DFT results

Within PBE, CaLa2Ru2 [P-6m2] is found to have a magnetic moment per atom of 0.16 Bohr magnetons per atom.
Experimentally, LaBr2 (P63/mmc) has a volume of 33.71 Å³/atom (diffraction). Within PBE, lanthanum(II) bromide [P6$_{3}$/mmc] is found to have a V/N of 39.0 Å3/atom.
NiPdCu$_{2}$ [P4/mmm] was studied in r2SCAN, where its magnetic moment per atom equals 0.00 Bohr magnetons per atom.
Within r2SCAN+U, Cs$_{6}$V$_{2}$Cl$_{7}$F$_{5}$ [P4/mmm] (remark: the magnetic order is undecided) is found to have a largest local moment of 1.54 Bohr magnetons and a net magnetization of 0.00 T.
Cu$_{2}$(OH)F$_{3}$ [Pc] was studied in r2SCANh, where its theoretical energy band gap equals 2.94 eV.
Within r2SCAN+U, BaMg$_{2}$Mo$_{3}$O$_{12}$ [P6$_{3}$/m] is found to have a V/N of 17.4 Å3/atom.
In the lab, Li2CuO2 (Immm) shows a volume of 9.80 Å³/atom (diffraction). dilithium cuprate [Immm] was studied in r2SCAN+rVV10, where its V/N equals 9.6 Å3/atom.
Within PBE, TiW$_{4}$ [R$\bar{3}$m] is found to have a heat of formation of -0.09 eV/atom.
Within r2SCAN, quasi-harmonic to first order, Sr2ZnO2Cl2 [I4/mmm] is found to have an average linear CTE at 300 K (r2SCAN) of 19.4 10⁻⁶/K, a mode-averaged Grüneisen parameter at 300 K calculated with the r²SCAN functional of 1.54, a constant-volume thermal pressure coefficient at 300 K from the r2SCAN functional of 3.19 MPa/K, a linear thermal expansion coefficient along the a axis at 300 K (r2SCAN) of 14.5 10⁻⁶/K, a r2SCAN b-axis CTE at 300 K of 14.5 10⁻⁶/K and a r²SCAN linear thermal expansion coefficient α$_{c}$ at 300 K of 29.3 10⁻⁶/K.
Ru$_{2}$HfSi [Fm$\bar{3}$m] was studied in r2SCAN, where its heat of formation equals -0.84 eV/atom.
Cs$_{2}$NiPdF$_{6}$ [P4/mmm] was studied in r2SCAN+U, where its ρ equals 5.76 g cm⁻³ and its energy above the lowest-energy combination of other phases equals 25 meV/atom.
SbOF [Cmcm] was studied in PBE, where its magnetic moment per atom equals 0.00 Bohr magnetons per atom.